DFT results

With HSE06@PBE, we obtain for the (100) surface plane of ZrO2 (P42/nmc, No. 137) (7.2 Å thin film) an E_vac − E_VBM of 7.23 eV.

With GGA-PBE, we obtain for the (10-10) surface plane of CoAl2 (P-3m1, No. 164) (9.5 Å thin film) a N(E) within ~0.2 eV of EF of 0.727 states/eV per atom, a spin polarization P close to the Fermi level of -38.30 % and a maximum atom-resolved spin moment of 1.477 μB.

With r²SCAN, we obtain for tetragonal SrWO4 a calculated largest energy gap near the Fermi level of 4.846 eV and a calculated occupied-unoccupied gap of 4.846 eV.

Calculations on neutral V_Zr (site 3 of 3) in Zr2TiN3 (P2/m, No. 10) (24 atoms per supercell, pure elements as reference) with MACE-MPA-0 (machine-learned potential) yield a formation enthalpy of 3.55 eV.

With LDA, we obtain for NaScSTe (R3m, No. 160) (remark: doubtful) a wavenumber of the lowest-lying optical phonon at the Brillouin zone centre (negative if imaginary) of 122.1 cm⁻¹.

Calculations on ordered SnPb3Se2.5TeS0.5 (Pm, No. 6) with GGA-PBEsol yield a mixing energy relative to Sn2Pb6Se5Te3 and Sn2Pb6Se5S3 in the Pm structure of 13.97 meV per atom.

With GGA-PBEsol, we obtain for Ca_Sr in C14 SrMg2 (site fraction 1/12) a N(E) within ~0.4 eV of EF of 0.730 states/eV per atom.

With GGA-PBE, we obtain for a thin film exposing the (001) face of VPt2 (thickness of about 13 Å, with substitution of the outermost Pt by Ni) a net spin moment of 0.19 Bohr magnetons per atom.

With SevenNet-0+D3(BJ) (machine-learned potential), we obtain for a neutral Cu interstitial in Sb2Te3 (R-3m) (35-atom cell, Sb-rich) a formation enthalpy of 0.76 eV.

Calculations on LuAlB4 (Cmmm) with r²SCAN yield an a-axis lattice constant of 7.264 Å, a cell length b of 9.248 Å, a c of 3.489 Å, a theoretical density of 6.948 g/cm³, a mean NN distance of 1.959 Å and a mean bond length at the Al site for 11-fold coordination of 2.342 Å. Experimentally, it has a = 7.289, b = 9.286, c = 3.504 Å (298 K, diffraction, on the paper's own axes).

Calculations on the (100) surface plane of Ru3Pt (Imm2, No. 44) (5.4 Å thin film) with r²SCAN yield a WF of 4.75 eV.

With rev-vdW-DF2, we obtain for WPt (Pmma, No. 51) (remark: doubtful: it includes the strain energy of another functional's geometry) a formation energy of -0.28 eV atom⁻¹.

With HSE06@PBE, we obtain for P_Sb in zinc-blende AlSb (site fraction 1/16) a calculated largest energy gap near the Fermi level of 1.736 eV and a calculated occupied-unoccupied gap of 1.736 eV. Experimentally, undoped AlSb (zincblende, F-43m) has a band gap of 1.62 eV.

With LAK, we obtain for neutral H_i in ReO3-type WO3 (supercell size: 32 atoms) a calculated largest energy gap near the Fermi level of 0.822 eV and a calculated occupied-unoccupied gap of 0.822 eV. When undoped WO3 (P21/c) is measured, the band gap is 2.7 eV (indirect).

Calculations on the (100) surface plane of ordered Ta0.5Nb0.5As0.5P0.5 (Imm2, No. 44) (8.3 Å thin film) with LDA yield a N(E) within ~0.2 eV of EF of 0.669 states/eV per atom.

Calculations on a neutral B vacancy (site 2 of 2) in TiNbB2 (Amm2) (28-atom cell) with r²SCAN yield a largest displacement magnitude among host-lattice atoms of 0.154 Å.